Calculated properties

DFT-PBE run on hexagonal LaCl3 finished: calculated bandgap = 3.76 eV; vs experiment: band gap 7.0 eV
DFT-HSE06 run on Ga2SSeTe, nanosheet finished: calculated bandgap = 0.00 eV
HSE06@PBE run on CdHgZn2S4 [P3m1], P3m1 order with 30% unlike pairs finished: calculated bandgap = 1.59 eV
HSE03 run on moissanite-6H (SiC), initial space group P63mc, form 2 finished: calculated bandgap = 2.71 eV; vs experiment: band gap 3.02 eV (6H)
DFT-PBEsol run on Fe6PdNi intermetallic [P4/mmm, No. 123], (001) plane strained biaxially by -3% finished: calculated bandgap = 0.00 eV
DFT-PBEsol run on Zn3S2Se [P3m1], at 1.5 GPa finished: calculated bandgap = 1.57 eV
WC run on hafnium oxide (HfO2) [Pbcn, No. 60] finished: calculated bandgap = 4.63 eV; vs experiment: HfO2 (phase not stated): band gap 6.0 eV
DFT-HSE06 run on Al2Ga2PAs3 [Amm2, No. 38] finished: calculated bandgap = 1.89 eV